Calculated properties

formula, symmetry, system, lab value, functional, result
BaSrBi4O12, C2/m, -1.6% biaxial strain in the (001) plane, -, r2SCAN meta-GGA, me* 0.43 m_e
Ca3Au2Zn2Sb4, P-3m1, +1.2% biaxial strain in the (0001) plane, -, r2SCAN meta-GGA, density of states within about 0.4 eV of the Fermi energy 0.094 states/eV per atom; E(ε) − E(0) 3.373 meV per atom; avg. in-plane stress (+ = tension) 1.750 GPa
IrCuAl2, Cmme, 6 GPa, -, r2SCAN+SOC, atomic volume 12.9 Å³ per atom
NaTiSe4, P21/c, +2% (010) biaxial strain, unstrained NaTiSe4 (P21/c): volume = 23.86 Å³/atom (diffraction), PET-MAD-S 1.6 (machine-learned potential), atomic volume 25.2 Å³ per atom